First-principles data

With DFT-r2SCAN, we obtain for CdInF5 in C2/c, no. 15 a volume of 16 Å^3/atom.
With r2SCAN+rVV10, we obtain for PuI3 in Cmcm a volume of 37 Å^3/atom.
Calculations on SrV10O15 in Cmce, no. 64 with DFT-r2SCAN yield a volume of 10 Å^3/atom. Experimentally, it has a volume of 10.29 Å³/atom (diffraction).
Calculations on Ba2(CN2)I2 in C2/m, no. 12 with DFT-HSE06 yield a volume of 31 Å^3/atom.
Calculations on PbS3 in P2_1/m, no. 11 with r2SCAN+rVV10 yield a volume of 27 Å^3/atom.
Calculations on AgVP2Se6 in P1, no. 1 with r2SCAN+U+rVV10 yield a volume of 24 Å^3/atom. In experiments on AgVP2Se6 (C2), the volume is 23.35 Å³/atom (diffraction).
With DFT-r2SCAN, we obtain for MgHgZn2S4 in I-42m a volume of 22 Å^3/atom.
With DFT-r2SCAN, we obtain for CrRh18Zn10B8 in P4/mbm, no. 127 a volume of 12 Å^3/atom.
Calculations on AgAlSnSe4 in I-4, no. 82 with DFT-r2SCAN yield a volume of 27 Å^3/atom.
Calculations on beta-V4As3 with DFT-PBEsol yield a volume of 14 Å^3/atom. As measured, V4As3 (C2/m) has a volume of 15.09 Å³/atom (diffraction).
Calculations on Ca2Rh3As3 in Immm, no. 71 with DFT-r2SCAN yield a volume of 19 Å^3/atom.
Calculations on NaWO2(AsO4) in Pna21 with DFT-r2SCAN yield a volume of 12 Å^3/atom.
Calculations on Cs6MgO4 in P6_3mc, no. 186 with r2SCAN+rVV10 yield a volume of 25 Å^3/atom.
With DFT-r2SCAN, we obtain for RuTeSe in P2_13, no. 198 a volume of 20 Å^3/atom.
Calculations on Nb15CdB16 in Cmm2, no. 35 with DFT-r2SCAN yield a volume of 12 Å^3/atom.
With DFT-PBEsol, we obtain for YTi2Ga4 in I4/mmm, no. 139 a volume of 17 Å^3/atom. Experiment gives YTi2Ga4 (I4/mmm) a volume of 17.65 Å³/atom (diffraction).